(100) Zr6CN5 surface [C2/m], 14.7-Å-thick slab by optB86b-vdW (remark: doubtful: it includes the strain energy of another functional's geometry) → E_surf 2.87 J/m^2
Bi2Sb2SeTe5 [Pm], isolated sheet, layer number N = 1 by r2SCAN+D3(BJ) → CBM effective mass 0.12 mₑ
TcO2 [P21/c], (010) surface, 4.8 Å film by revPBE → DOS near EF (about ±0.2 eV) 0.501 states/eV per atom
Bi2Pd [I4/mmm], (100) surface, 8.4 Å film by DFT (r2SCAN) (remark: doubtful: it includes the strain energy of another functional's geometry) → E_surf 0.53 J/m^2
Ge3Si5 [Pm] by DFT (r2SCAN) → calculated widest DOS gap near the Fermi level EF 0.621 eV, calculated occupied-unoccupied gap 0.621 eV
MoSi2, (100) slab, ~8 Å thick, outermost Mo replaced by V by DFT (PBEsol) → calculated band-gap energy 0.00 eV
ordered Zr0.5Ti0.5Te2 [P2/m] by vdW-DF-cx (remark: doubtful: the k-mesh, or the interpolation on it, may be too coarse) → DOS near EF (about ±0.2 eV) 0.337 states/eV per atom
MnSnO3 [R3c] by DFT (PBE) (remark: not the ground state) → average volume per atom 12.2 Å³/atom [expt.: MnSnO3 (R-3): volume = 12.02 Å³/atom (diffraction)]